GGA-PBEsol run on MnGeP2 (I-42d) finished: lattice constant a = 5.454 Å, lattice constant c = 10.367 Å
revPBE+D3 run on rhombohedral AsI3 (R-3) (remark: it relaxed far from the starting structure) finished: volume = 35.2 Å³/atom [experiment: volume 40.19 Å³/atom (diffraction)]
vdW-DF2 run on D022 Pt3V (I4/mmm) (remark: in its own antiferromagnetic order) finished: magnetic moment = 0.00 μB/atom [experiment: saturation moment per atom 0.025 μB (4.2 K, high-field magnetization to 150 kOe)]
vdW-DF3-opt2 run on 1T-GeI2 finished: lattice constant a = 4.228 Å, lattice constant c = 6.829 Å [experiment: a = 4.249 Å (CdI2 type)]
r²SCANh run on fergusonite NbLaO4 finished: lattice constant a = 7.376 Å, lattice constant b = 11.535 Å, lattice constant c = 5.223 Å, cell angle β = 131.36 degrees [experiment: a = 7.358, b = 11.538, c = 5.213 Å (single crystal, single-crystal X-ray diffraction, on the paper's own axes)]
PBE0 run on orthorhombic InSmBa2Te5 (Cmc2_1), structure relaxed with r2SCAN+rVV10 (remark: 4f levels left out) finished: calculated band gap = 1.97 eV
LAK run on Ba4B11O20F (Cmc21) finished: formation energy = -2.87 eV/atom
r²SCAN+D4 run on hexagonal CuDyGe (P6_3mc) finished: lattice constant a = 4.207 Å, lattice constant c = 7.234 Å [experiment: a = 4.231, c = 7.179 Å (polycrystal, 300 K, powder XRD)]
r²SCAN run on NaCl-type CsH finished: bulk modulus = 10 GPa [experiment: bulk modulus 8 GPa (NaCl structure)]
DFT-LDA run on galena (PbS) (Fm-3m) finished: lattice constant a = 5.843 Å [experiment: a = 5.936 Å (cubic, 299 K)]
B3LYP run on cubic Sc2O3 (Ia-3) finished: bulk modulus = 176 GPa [experiment: bulk modulus 198 GPa (single crystal, equation of state)]
r²SCAN run on half-Heusler FeNbSb finished: isotropic shear modulus = 89.1 GPa, elastic constant C12 = 97.2 GPa, elastic constant C13 = 97.2 GPa
HSE06+D3 run on Be2SiO4 (R-3) finished: static dielectric constant = 5.8 [experiment: static permittivity 6.21 (phenacite, single crystal, at 1 MHz, average over directions, two-terminal with edge corrections)]
DFT-LDA run on hexagonal NiS finished: isotropic shear modulus = 25.2 GPa, isotropic Young's modulus = 72.1 GPa, isotropic Poisson's ratio = 0.431, elastic constant C11 = 226 GPa, elastic constant C12 = 170 GPa, elastic constant C13 = 128 GPa
r²SCAN+D3 run on B1 RbI finished: elastic constant C33 = 31.5 GPa, elastic constant C44 = 2.8 GPa, elastic constant C66 = 2.8 GPa [experiment: C44 2.8 GPa (rock-salt)]
DFT-LDA run on AlB2-type TiB2 (P6/mmm) finished: elastic constant C33 = 495 GPa, elastic constant C44 = 289 GPa, elastic constant C66 = 313 GPa [experiment: C33 432 GPa (single crystal, dynamic resonance), C44 263.2 GPa (single crystal, 300 K, rectangular parallelepiped resonance), C66 302.7 GPa (resonant ultrasound spectroscopy)]
GGA-PBEsol run on calcite-type VBO3 finished: formation energy = -2.36 eV/atom
GGA-PBEsol run on monoclinic V2CaO6 (C2/m) finished: formation energy = -2.66 eV/atom [experiment: formation enthalpy -2329.3 kJ/mol (single crystal, 298 K)]
PBE+D3 run on PrRu4P12 (Im-3) finished: lattice constant a = 8.021 Å [experiment: a = 8.042 Å (filled skutterudite)]
r²SCAN0 run on orthorhombic NbCuCs2Se4 (Fddd) finished: volume = 34.4 Å³/atom [experiment: volume 33.39 Å³/atom (293 K, diffraction)]
vdW-DF3-opt2 run on hexagonal Au2Nb (P6/mmm) finished: lattice constant a = 4.655 Å, lattice constant c = 2.746 Å [experiment: a = 4.63, c = 2.73 Å (diffraction)]
MACE-MPA-0 (a learned potential that was trained on PBE), at its own relaxed structure and not DFT's run on C15 Fe2Gd (Fd-3m) finished: formation energy = -0.02 eV/atom [experiment: formation enthalpy -35 kJ/mol (at 298 K, by solution calorimetry)]
r²SCAN run on X2 phase Y2SiO5 finished: cohesive energy = 7.04 eV per atom
r²SCAN0 run on orthorhombic NiLuSi3 (Cmmm) finished: lattice constant a = 3.863 Å, lattice constant b = 20.669 Å, lattice constant c = 3.872 Å
r²SCANh run on cubic CoSe2 (Pa-3) finished: magnetic moment = 0.33 μB/atom
LAK run on orthorhombic Ni3Nb (Pmmn) finished: formation energy = -0.17 eV/atom [experiment: formation enthalpy -130 kJ/mol, or -0.33 eV per atom (give or take 0.049, by calorimetry)]
AM05 run on cubic Bi4Pd3Ce3 (I-43d) finished: volume = 24.2 Å³/atom
BLYP run on cadmoindite (In2CdS4) finished: calculated least direct gap = 0.70 eV [experiment: smallest direct gap 2.47 eV (300 K, photovoltaic effect)]
G0W0 from r²SCAN run on tetragonal Tl6SeI4 (P4/mnc), structure relaxed with r2SCAN+rVV10 finished: calculated band gap = 2.48 eV [experiment: band gap 1.86 eV]
r²SCAN run on monoclinic Hg3Se2Br2 (C2/m) finished: cohesive energy = 1.75 eV per atom
PBE+D3 run on cubic CdF2 finished: bulk modulus = 99 GPa [experiment: bulk modulus 105.4 GPa (adiabatic)]
DFT-LDA run on trirutile CoSb2O6 finished: spin moment of Co = 2.39 μB [experiment: ordered moment 3.3 μB (for Co, give or take 0.2, extrapolated to 0 K, by neutron diffraction)]